First-principles data

compound, space group, case, functional, remark, result, experiment
ordered Cd₀.₈Zn₀.₂Te, Cm, -, MACE-MPA-0 (machine-learned potential), -, formation energy per atom -0.49 eV atom⁻¹, -
TlInPAs, Pmm2, -, PET-OMat-S (machine-learned potential), -, formation energy per atom -0.03 eV atom⁻¹, -
stranskiite (CuZn₂As₂O₈), -, -, PBE+U, -, total magnetic moment per atom 0.08 μB/atom, -
CuSnF₆, R3̄, -, GGA-PBEsol, -, computed Eg 0.00 eV, -
MgPbSn₂O₆, R3, -, DFT-LDA, -, harmonic average of the effective mass of holes over crystal directions 1.714 m₀, -
NaMoO₂, R3̄m, -, GGA-PBEsol, -, density of states within about 0.2 eV of the Fermi energy 0.261 states/eV per atom; avg. Fermi velocity vF 6.359 10⁵ m/s, -
GaP, -, -2% uniaxial strain along [110], GGA-PBEsol, -, harmonic average of the effective mass of holes over crystal directions 0.218 m₀; E_strain 3.594 meV atom⁻¹; uniaxial normal stress (compression negative) -2.882 GPa, unstrained GaP (F-43m): hole mass 0.5 m_e (298 K)
Nb2CoNi, Pmmm, -, GGA-PBE, -, density of states within about 0.2 eV of the Fermi energy 1.074 states/eV per atom; avg. Fermi velocity vF 3.643 10⁵ m/s, -
NbW₂S₅Se, -, "freestanding sheet, +3% uniaxial strain along a shortest lattice vector, other dimensions held", GFN1-xTB (tight binding), -, density of states within about 0.2 eV of the Fermi energy 0.600 states/eV per atom; E_strain 6.897 meV atom⁻¹; uniaxial stress as force per unit width (positive for tension) 2.449 N/m, -
Ti₂NbVO₈, C2/m, at 1.5 GPa, GGA-PBE, -, average volume per atom 10.8 Å³ per atom, -
ordered Sc₀.₅In₀.₅N, Pmmn, -, PET-MAD-S 1.6 (machine-learned potential), -, softest optical mode frequency at q = 0 (negative if unstable) 120.5 cm-1, -
Cd2SSe, R-3m, -, GGA-PBEsol, -, formation energy per atom -0.49 eV atom⁻¹, -
L12 Pt₃Ag, Pm3̄m, -, PET-OMAD-S (machine-learned potential), -, bulk modulus K 219 GPa, -
In6AlAs7, Cm, -1.6% uniaxial strain along [100], r²SCAN, -, lattice constant a 18.32 Å; unit-cell edge length b 4.300 Å; c 10.47 Å; density ρ 5.361 g cm⁻³; avg. NN distance rNN 2.585 Å; minimum first-shell coordination distance d_min of In 2.625 Å, -
HfMoCo₄, F4̄3m, on the lattice of TiMoCo4, PBE+rVV10L, -, density of states within about 0.2 eV of the Fermi energy 1.498 states/eV per atom, -
AuSbAsBr, P3m1, at 2 GPa, GGA-PBE, -, density of states within about 0.4 eV of the Fermi energy 0.445 states/eV per atom, -
ordered In₀.₂₅Ga₀.₂₅Al₀.₅Sb, P1, P1 order with 54% unlike pairs, PET-OMAD-S+D3(BJ) (machine-learned potential), -, formation energy per atom -0.02 eV atom⁻¹, -
Fe, Fm3̄m, -, GGA-PBEsol, doubtful, bulk modulus K 319 GPa, Fe (Im-3m): bulk modulus 160 GPa (approximate)
CeIr₅, P6/mmm, at 20 GPa, r²SCAN, -, average volume per atom 16.2 Å³ per atom, CeIr5 (P6/mmm) at ambient pressure: volume 17.43 Å³/atom (diffraction)
WSe₂, -, freestanding sheet, GGA-PBE, -, electron affinity (EA) 3.55 eV, -
TiSn₃S₈, R3̄m, +2.25% biaxial strain in the (0001) plane, GGA-PBE, -, computed min. direct gap 0.527 eV, -
Cd₂Mn₃O₈, C2/m, +1.5% biaxial strain in the (010) plane, PET-OMat-S (machine-learned potential), -, E_strain 4.027 meV atom⁻¹; mean in-plane stress σ∥ (positive = tensile) 3.573 GPa, -
NbWS3Te, P3m1, -, GGA-PBE, -, density of states within about 0.2 eV of the Fermi energy 0.467 states/eV per atom, -
Ga₄O, P4̄3m, on the lattice of Ga4N, rev-vdW-DF2, -, density of states within about 0.2 eV of the Fermi energy 0.585 states/eV per atom, -
MoNbN₂, P6̄m2, -, PET-MAD-S 1.6 (machine-learned potential), -, average volume per atom 10.4 Å³ per atom, -
LuGaAl2O6, R3, -, GGA-PBE, -, average volume per atom 10.2 Å³ per atom, -
HfWCN, R3m, -, PET-OMat-S (machine-learned potential), -, bulk modulus K 293 GPa, -
ordered Hf₀.₅Ti₀.₅TaO₄, Cmmm, -, SevenNet-l3i5 (machine-learned potential), -, modulus of rigidity (Hill average) 80.10 GPa; Young's modulus E in the Hill approximation 212.1 GPa, -
WMoSSe3, P3m1, +1% uniaxial strain along [11-20], GFN1-xTB (tight binding), -, effective mass of electrons 0.91 m₀, -
B2 CoAl, -, +0.5% biaxial strain in the (110) plane, EAM (force field), without LO-TO splitting, highest Γ-point phonon frequency 374 cm-1, -
CaSrNF, R3m, +0.5% biaxial strain in the (0001) plane, HSE06@PBE, -, computed Eg 2.92 eV, -
CaAl2Ge2, P-3m1, on the lattice of CaAl2Si2, optB88-vdW, -, density of states within about 0.2 eV of the Fermi energy 0.093 states/eV per atom, -